DFT results

Experiment gives CaMoO4 (I41/a) a bulk modulus of 82 GPa (high-pressure X-ray diffraction). Calculations on powellite (CaMoO4) with rev-vdW-DF2 yield a bulk modulus of 81 GPa. Calculations on rock-salt YbSe with r2SCANh yield an elastic constant C33 of 133 GPa, an elastic constant C44 of 31.6 GPa and an elastic constant C66 of 31.6 GPa. With DFT (r2SCAN), we obtain for Mn3Sn [P63/mmc] a cohesive energy of 3.26 eV per atom. In the lab, Pd3P2S8 (P-3m1) shows a = 6.836, c = 7.239 Å (trigonal, single crystal). With r2SCAN+D4, we obtain for Pd3P2S8 [P-3m1] a lattice constant a of 6.924 Å and a lattice constant c of 7.238 Å. With r2SCAN0, we obtain for FeSi-type RuGe a volume of 13.9 Å³/atom. Calculations on Na3MoO4Cl [P4/nmm] with rev-vdW-DF2 yield an energy of formation of -2.14 eV/atom. Calculations on BaGa2Ge2O8 [P21/c] with HSEsol (remark: of the electrons alone, at long wavelengths) yield a refractive index of 1.66 and a birefringence of 0.0217. Calculations on half-Heusler HoNiSb with HSE06, corrected for spin-orbit coupling (remark: 4f levels left out) yield a calculated least direct gap of 1.46 eV. In the lab, Na2CdGe2S6 (Cc) shows a volume of 23.99 Å³/atom (296 K, diffraction). Calculations on Na2CdGe2S6 [Cc] with BEEF-vdW yield a volume of 25.4 Å³/atom. When Mn2Sb (P4/nmm) is measured, the saturation moment per atom is 0.633 μB. With DFT-LDA, we obtain for tetragonal Mn2Sb (remark: in its own antiferromagnetic order) a net moment of 0.00 μB/atom. In experiments on Ca(OH)2 (P-3m1), a = 3.58 Å. With DFT (r2SCAN), we obtain for portlandite (Ca(OH)2) a lattice constant a of 3.584 Å and a lattice constant c of 4.838 Å. Experiment gives Zn2Mo3O8 (P63mc) a = 5.784, c = 9.9 Å (293 K, diffraction). Calculations on Zn2Mo3O8 [P63mc] with r2SCAN+U yield a lattice constant a of 5.773 Å and a lattice constant c of 9.910 Å.